Simulation summary

When Au4Al3 in I4/mmm is calculated with DFT (PBEsol), the calculated band gap is 0.00 eV.
When TiVW in I4mm is calculated with hybrid DFT (HSE06), the calculated band gap is 0.00 eV.
We ran DFT (PBEsol) on BaSrAg4Ge2Si2 in Amm2 and found that its calculated band gap is 0.00 eV.
When unstrained AgAlO2 (3-layer polytype, R-3m) is measured, the band gap is 3.2 eV (powder, diffuse reflectance). We ran LAK on delafossite AgAlO2 in R-3m ((0001)-plane biaxial strain: -0.5%) and found that its calculated band gap is 1.91 eV.
We ran HSE12s+SOC on MgLaPt2Al2 in P-3m1 and found that its calculated band gap is 0.00 eV.
We ran hybrid DFT (HSE06) on TlInCl3 in R3 ((0001)-plane biaxial strain: -0.75%) and found that its calculated band gap is 2.64 eV.
We ran hybrid DFT (HSE06) on Sc4S7O in Cm and found that its calculated band gap is 2.16 eV.
We ran MN15-L on LiBC in P-6m2 and found that its calculated band gap is 0.00 eV.
We ran WC on HfNbSn in I4mm and found that its calculated band gap is 0.00 eV.
When ZrWGe in P-62m (keeping the TiWGe lattice) is calculated with HSE03, the calculated band gap is 0.00 eV.
We ran r2SCAN+SOC on HfTiCN in I4_1md (keeping the HfZrCN lattice) and found that its calculated band gap is 0.00 eV.
When AuAlS2 in R-3m ((0001)-plane biaxial strain: +1%) is calculated with PBEsol+D3(BJ), the calculated band gap is 1.54 eV.
We ran vdW-DF2 on BeZnSnPbAs4 in I-4 and found that its calculated band gap is 0.00 eV.
Experimentally, MgZn2O3 (alloy, P63mc) has a band gap of 3.99 eV (film, optical transmission). When MgZn2O3 in P3m1 ((0001)-plane biaxial strain: +3%) is calculated with mBJ, the calculated band gap is 3.01 eV.
Measurements on CdS (F-43m) find a band gap of 2.42 eV (sphalerite, 298 K). We ran hybrid DFT (HSE06) on zinc-blende CdS in F-43m and found that its calculated band gap is 1.91 eV.
In the lab, MoSe2 (3-layer polytype, R3m) shows an optical gap of 1.51 eV (nanostructure, 2 layers, photoluminescence). When 3R-MoSe2 in R3m is calculated with vdW-DF-cx, the calculated band gap is 0.83 eV.
We ran r2SCAN+rVV10 on W2Mo2Ge3Si5 in P4mm and found that its calculated band gap is 0.00 eV.
We ran rev-vdW-DF2 on CaRh3Ga2 in P6/mmm and found that its calculated band gap is 0.00 eV.
We ran hybrid DFT (HSE06) on RbK2LaBr6 in R3 and found that its calculated band gap is 5.76 eV.
When K2InBiI6 in R-3 is calculated with revM06, the calculated band gap is 3.05 eV.
We ran hybrid DFT (HSE06) on MoPt4 in I4/m (+1% biaxial strain in the (001) plane) and found that its calculated band gap is 0.00 eV.
We ran mBEEF on ordered PbGe0.25Sn0.75 in P-43m and found that its calculated band gap is 0.00 eV.
We ran hybrid DFT (HSE06) on V6AlSb in Pm-3 and found that its calculated band gap is 0.00 eV.
We ran WC on MgY3N in Pmmm and found that its calculated band gap is 0.00 eV.